Calculated properties

## orthorhombic La₃FeO₆ [No. 36]
DFT-HSE06 results
calculated energy band gap: 4.30 eV

## Er3CSe2 [P-3m1]
DFT-r2SCAN results
remark: 4f levels left out
calculated energy band gap: 0.00 eV

## NaBiTe2 [R-3m]
DFT-HSE06 results
calculated energy band gap: 1.59 eV

## Pa3Au4Zn2 [C2/m]
r²SCAN+rVV10 results
calculated energy band gap: 0.00 eV

## cubic Dy₃Cu₃Sb₄ [No. 220]
DFT-HSE06 results
remark: 4f levels left out
calculated energy band gap: 0.61 eV

## rhombohedral ordered Mg₀.₅Cd₀.₅Te₀.₅S₀.₅ [No. 160]
DFT-HSE06 results
calculated energy band gap: 1.61 eV

## triclinic ordered Li₂Ge₁.₅Si₀.₅O₅ [No. 1]
DD-RSH-CAM with spin-orbit coupling results
calculated energy band gap: 8.56 eV

## Y2Mn2O7 [Fd-3m]
DFT-HSE06 results
calculated energy band gap: 2.71 eV

## triclinic Al₃BN₄ [No. 1], spin-unpolarized
DFT-HSE06 results
calculated energy band gap: 4.59 eV

## tetragonal Pr₂O₂Te [No. 139]
DFT-HSE06 results
remark: 4f levels left out
calculated energy band gap: 2.35 eV
experimental value: optical gap 2.6 eV (roughly, at an unstated temperature, from a diffuse-reflectance Tauc plot, on a powder)

## Mg2Si [Fm-3m]
r²SCANh results
calculated energy band gap: 0.78 eV
experimental value: band gap 0.77 eV (antifluorite, 0 K)

## olivine-type Cd₂GeO₄ [No. 62]
DD-RSH-CAM with spin-orbit coupling results
calculated energy band gap: 4.29 eV
experimental value: band gap 3.15 eV (indirect)

## tetragonal ordered Sn₀.₂₅Ge₀.₅Si₀.₂₅ [No. 122]
DFT-HSE06 results
calculated energy band gap: 0.96 eV

## monoclinic NaInSi₂O₆ [No. 15]
DD-r²SCANH with spin-orbit coupling results
calculated energy band gap: 7.72 eV

## Ca4Ta6O19 [I23]
DFT-HSE06 results
calculated energy band gap: 4.33 eV

## perovskite YScO₃
G0W0 with spin-orbit coupling results
calculated energy band gap: 7.12 eV
experimental value: YScO3 (amorphous): band gap 6.0 eV (film)

## tetragonal CuPS₃ [No. 136]
TASK results
calculated energy band gap: 1.71 eV
experimental value: band gap 2.2 eV (298 K, UV-vis diffuse reflectance)

## monoclinic VSi₂O₆ [No. 15]
r²SCAN+U results
calculated energy band gap: 1.03 eV

## tetragonal CuInCl₄ [No. 112]
r²SCAN+rVV10 results
calculated energy band gap: 1.44 eV

## monoclinic AgAlTeS [No. 9]
DFT-HSE06 results
calculated energy band gap: 2.43 eV

## monoclinic Ho₂MgTiO₆ [No. 14]
DFT-HSE06 results
remark: 4f levels left out
calculated energy band gap: 4.99 eV

## monoclinic Ag₂CdSiTe₂Se₂ [No. 5]
r²SCAN+rVV10 results
calculated energy band gap: 1.09 eV

## monoclinic MgZn₂Te₃ [No. 9]
DFT-HSE06 results
calculated energy band gap: 2.48 eV

## orthorhombic (CH₃NH₃)₂CdI₄ [No. 64]
HSE06+D3 results
calculated energy band gap: 2.87 eV

## ErAsSe [Pnma]
r²SCAN+rVV10 results
remark: 4f levels left out
calculated energy band gap: 0.00 eV

## orthorhombic Cu₂MgSiSe₂S₂ [No. 31]
DFT-HSE06 results
calculated energy band gap: 2.48 eV

## monoclinic ordered GdI₀.₅Cl₂.₅ [No. 6]
DFT-HSE06 results
calculated energy band gap: 3.53 eV

## ZnMnSi2O6 [C2/c]
DFT-HSE06 results
calculated energy band gap: 4.25 eV

## orthorhombic BaLa₂O₄ [No. 62]
DFT-HSE06 results
calculated energy band gap: 4.55 eV

## orthorhombic SiSe [No. 53]
DFT-HSE06 results
calculated energy band gap: 1.10 eV

## Ca2Ni3O8 [C2/m]
DFT-HSE06 results
calculated energy band gap: 2.47 eV

## CoB [Pnma]
DFT-PBEsol results
calculated energy band gap: 0.00 eV
experimental value: band gap 0 eV (a metal, no gap)